r2SCAN gives D022 VPt3 in I4/mmm, tetragonal ((100) in-plane biaxial strain of +1%) a cell length c of 7.983 Å, a crystallographic density Dx of 17.77 g/cm³, an average nearest-neighbour interatomic distance of 2.729 Å, a minimum first-shell distance around Pt of 2.729 Å, a longest Pt–neighbour distance in the first coordination sphere of 2.798 Å and an out-of-plane strain normal to (100) of -1.091 %. Experimentally, unstrained VPt3 (I4/mmm) has a = 3.846, c = 7.796 Å.